Computed values

## CsCl-type SbIn
PBE results
volume per atom: 27.5 Å3/atom
experiment: SbIn (F-43m): volume 33.85 Å³/atom (diffraction)

## Al2CGe (space group P6_3/mmc)
r2SCAN results
heat of formation: -0.06 eV atom⁻¹

## rock-salt calcium sulfide (space group Fm-3m), under biaxial strain of +0.8% in the (001) plane
GW (G0W0@PBE) results
computed band-gap energy: 4.08 eV
experiment: unstrained CaS (Fm-3m): band gap 4.41 eV

## MgZnO2 (space group P-4m2), under biaxial strain of -2% in the (100) plane
PBEsol results
reciprocal of the direction-averaged inverse hole effective mass: 0.829 mₑ
arithmetic mean of the Voigt and Reuss shear moduli: 39.45 GPa
VRH Young's modulus: 108.4 GPa
ΔE vs. the undeformed cell: 6.916 meV atom⁻¹
mean in-plane normal stress in the tension-positive convention: -4.192 GPa

## TiHfCP (space group P4/mmm)
PBEsol results
volume per atom: 14.0 Å3/atom

## rock-salt scandium arsenide
PET-OMAD-S (machine-learned potential) results
arithmetic mean of the Voigt and Reuss shear moduli: 51.30 GPa
VRH Young's modulus: 129.1 GPa
second-order elastic constant C11: 205.3 GPa
second-order elastic constant C12: 30.86 GPa
second-order elastic constant C44: 35.41 GPa
Poisson's ratio (Voigt–Reuss–Hill average): 0.258

## InAl3As4 (space group P-43m)
LDA results
remark: doubtful: it includes the strain energy of another functional's geometry
heat of formation: -0.40 eV atom⁻¹

## Zn2SeTe (space group R3m)
PET-OMAD-S (machine-learned potential) results
remark: without LO-TO splitting
highest phonon wavenumber at q = 0 (without LO–TO splitting): 211 cm-1